Simulation summary

| Compound | Space group | Case | Functional | Remark | Result | measured |
|---|---|---|---|---|---|---|
| AuNi$_2$InSn$_4$ | P$\bar{3}$m1 | ε$_{biax}$ = +1% in the (11$\bar{2}$0) plane | HSE06 hybrid DFT | - | DOS within ~0.2 eV of E$_F$ 0.364 states/eV per atom; strain energy per atom 2.197 meV per atom; avg. in-plane stress (+ = tension) 1.551 GPa | - |
| SrCaCu2As2 | P-3m1 | +0.75% uniaxial strain along [0001] | r2SCAN meta-GGA | - | ⟨ε$_⊥$⟩ -0.116 % | - |
| NbRh3 | P63/mmc | - | DFT-LDA | - | mean atomic volume 14.0 A^3/atom | NbRh3 (Pm-3m): volume 14.34 Å³/atom (diffraction) |
| MgPd2Zn | Pm-3m | - | r2SCAN+SOC | doubtful: the k-mesh, or the interpolation on it, may be too coarse | DOS within ~0.4 eV of E$_F$ 0.329 states/eV per atom | - |
| LuVPO | Pmma | +1% biaxial strain in the (100) plane | HSE06 hybrid DFT | - | largest local magnetic moment (spin contribution) 2.172 Bohr magnetons; strain energy per atom 2.674 meV per atom; avg. in-plane stress (+ = tension) 2.450 GPa | - |
| NaLi$_2$Rh$_3$S$_6$ | R$\bar{3}$ | +1.6% strain along [0001], no Poisson relaxation | r2SCAN meta-GGA | doubtful | CBM effective mass 0.43 m0 | - |
| Ba$_2$CaAu | Pmmn | ε$_{biax}$ = -2.4% in the (100) plane | DFT (PBEsol) | - | calculated band-gap energy 0.00 eV | - |
| Al$_2$Ga$_2$N$_3$As | P3m1 | uniaxial strain ∥ [0001]: -1.2% | r2SCAN meta-GGA | - | mean atomic volume 13.3 A^3/atom | - |
| In$_4$Al$_3$N$_2$As$_5$ | R3m | - | HSE06 hybrid DFT | - | calculated band-gap energy 0.00 eV | - |
| Cr$_3$NbTi$_2$N$_6$ | P3m1 | - | PET-OMat-S (machine-learned potential) | without LO-TO splitting | highest-frequency Γ mode without LO–TO splitting 568 cm-1 | - |
| CsLaTa$_2$O$_6$ | Fm$\bar{3}$m | - | SCAN | - | mean atomic volume 13.5 A^3/atom | - |
| PCl5 | P21/c | - | evGW@r2SCAN | - | calculated band-gap energy 6.27 eV | - |
| In$_2$BiSe | Cmmm | - | HSE06 hybrid DFT | - | calculated band-gap energy 0.00 eV | - |
| TiNi5 | Cmmm | - | DFT-LDA | - | DOS within ~0.2 eV of E$_F$ 1.046 states/eV per atom | - |
| ZnO | P3m1 | uniaxial strain ∥ [11$\bar{2}$0]: +1.2% | DD-RSH-CAM | - | calculated band-gap energy 3.22 eV | unstrained ZnO (P63mc): band gap 3.2 eV (bulk) |
| C12Cl8N4S2 | C2/m | - | r2SCANh | doubtful | calculated minimum direct band gap 0.830 eV | - |